Computed values

* spinel Ti2MnO4, +0.5% uniaxial strain along [110]: CHGNet 0.3.0 (machine-learned potential) V/N 11.5 A^3/atom
* YCuAl (P-62m): PBEsol average DOS within approximately ±0.2 eV of the Fermi level 0.600 states/eV per atom
* ordered Hg0.25Zn0.75S (P-4m2), -2.4% biaxial strain in the (001) plane: PBEsol energy relative to the unstrained structure 6.004 meV atom⁻¹, average in-plane stress (σxx + σyy)/2 (tensile > 0) -1.986 GPa
* HfZr2NbO8 (hafnium zirconium niobium oxide) (R-3m): r2SCAN+rVV10 V/N 10.7 A^3/atom
* ScTiN2 (scandium titanium nitride) (P4/mmm): r2SCAN cell parameter a 3.091 Å, c 4.357 Å, density ρ 4.819 g cm⁻³, mean nearest-neighbour (NN) spacing 2.178 Å, minimum first-shell distance around Ti 2.178 Å, first-shell Ti bond distance (max.) 2.186 Å
* MoVN2 (molybdenum vanadium nitride) (P4/mmm): AM05 (remark: doubtful: it includes the strain energy of another functional's geometry) formation enthalpy -0.79 eV atom⁻¹
* anatase HfO2 (I41/amd): r2SCAN calculated Eg 4.98 eV; vs expt.: HfO2 (monoclinic, P21/c): band gap 6.0 eV (approximate)
* ordered SnS0.25Se0.5Te0.25 (Pmm2), +1% biaxial strain in the (001) plane: PBEsol V/N 27.2 A^3/atom
* ZrPtSe4 (P2/c), -0.5% biaxial strain in the (100) plane: HSE06@PBE calculated smallest valence-to-conduction band gap at the same k-point 0.901 eV
* CoNiSi4 (cobalt nickel silicide) (P4/mmm), +1.5% biaxial strain in the (001) plane: PBE V/N 13.3 A^3/atom
* Lu3PbS4 (lutetium lead sulfide) (Pm-3m), on the lattice of Lu3ScS4: LDA average DOS within approximately ±0.2 eV of the Fermi level 0.376 states/eV per atom
* ordered BaZr0.5Hf0.5O3 (P4/mmm): RPBE V/N 15.4 A^3/atom
* ScInNP (P3m1), +2.25% biaxial strain in the (0001) plane: PBE static relative permittivity 17.0
* rocksalt zinc(II) oxide (Fm-3m), +0.5% biaxial strain in the (001) plane: LDA (remark: without LO-TO splitting) highest-frequency Γ mode without LO–TO splitting 268 1/cm; vs expt.: ZnO (P63mc): highest zone-centre phonon 552 cm⁻¹ (the silent B1 mode, at 10 K, by inelastic neutron scattering, on a single crystal)
* ZnSiN2 (zinc silicon nitride) (R3m), -2.4% biaxial strain in the (0001) plane: LDA calculated smallest valence-to-conduction band gap at the same k-point 1.367 eV
* TiGeO4 (Cmmm), at 5 GPa: GLLB-SC calculated Eg 3.24 eV
* BiAg6SbO8 (P2): MACE-MPA-0 (machine-learned potential) formation enthalpy -0.67 eV atom⁻¹
* LaYAl2O6 (lanthanum yttrium aluminum oxide) (R32), +5.4% shear strain between [1-100] and [0001]: PBE energy relative to the unstrained structure 7.611 meV atom⁻¹, shear stress σs 5.087 GPa
* InBiSe (indium bismuth selenide) (P3m1), -0.8% biaxial strain in the (0001) plane: PBE+D3(BJ) V/N 27.4 A^3/atom
* CaNa2OF2 (P4/mmm), +1% uniaxial strain along [001]: revPBE+D3(BJ) calculated smallest valence-to-conduction band gap at the same k-point 2.468 eV
* hexagonal close-packed titanium, +1% biaxial strain in the (0001) plane: r2SCAN (remark: without LO-TO splitting) highest-frequency Γ mode without LO–TO splitting 177 1/cm
* NbMoN2 (niobium molybdenum nitride) (P63/mmc), on the lattice of WMoN2: rSCAN average DOS within approximately ±0.2 eV of the Fermi level 0.290 states/eV per atom
* SrCr2Ga2O7 (strontium chromium gallium oxide) (C2/c): r2SCAN maximum local spin moment 2.850 μB
* antiferrodistortive STO, -3% biaxial strain in the (001) plane: MACE-MPA-0+D3(BJ) (machine-learned potential) (remark: without LO-TO splitting) highest-frequency Γ mode without LO–TO splitting 868 1/cm; vs expt.: unstrained SrTiO3 (cubic perovskite, Pm-3m): highest zone-centre phonon 546.1 cm⁻¹ (single crystal, 300 K, FTIR reflectivity)